Mg₃BN₃ (magnesium boronitride) (#176)
functional: PET-OMat-S (machine-learned potential)
cell volume per atom: 10.3 Å³ per atom
experiment: Mg3BN3 (P63/mmc): volume = 12.46 Å³/atom (diffraction)

YSc2GaC (P4/mmm)
functional: optB86b-vdW
cell volume per atom: 19.3 Å³ per atom

Ta₂Co₆B (#225)
functional: MACE-MPA-0 (machine-learned potential)
cell volume per atom: 11.4 Å³ per atom

HgTeSe2 (C2/m)
functional: r²SCAN+D3(BJ)
cell volume per atom: 27.5 Å³ per atom

ZrPtSi (#186)
functional: r2SCAN
cell volume per atom: 17.2 Å³ per atom
experiment: ZrPtSi (Pnma): volume = 16.17 Å³/atom (295 K, diffraction)

AlIn₂Ga₃PAs₅ (#146)
functional: PBEsol
cell volume per atom: 24.0 Å³ per atom

HfZrBiSb (#164)
functional: r2SCAN
cell volume per atom: 25.4 Å³ per atom

SrReSi (P4/nmm)
functional: r2SCAN
cell volume per atom: 24.4 Å³ per atom

TeS (#5)
functional: PET-OMAD-S+D3(BJ) (machine-learned potential)
remark: doubtful: it relaxed to a cell whose proportions differ from the given one's by over 8%
cell volume per atom: 24.6 Å³ per atom

Nb3VB4 (Pc)
functional: r2SCAN
cell volume per atom: 10.9 Å³ per atom

V2NAs (P63/mmc)
functional: r2SCAN
cell volume per atom: 11.6 Å³ per atom

Pt₆Ag₅ (#12)
functional: PET-OMAD-S (machine-learned potential)
cell volume per atom: 15.6 Å³ per atom

PdPbF6 (R-3m)
functional: r2SCAN
cell volume per atom: 13.4 Å³ per atom

CsICl6 (R-3m)
functional: r2SCAN
cell volume per atom: 32.5 Å³ per atom

KNa₂Au₃P₂ (#166)
functional: PBEsol
cell volume per atom: 22.7 Å³ per atom

Ba₂Zn₆In (#164)
functional: SevenNet-l3i5 (machine-learned potential)
cell volume per atom: 24.1 Å³ per atom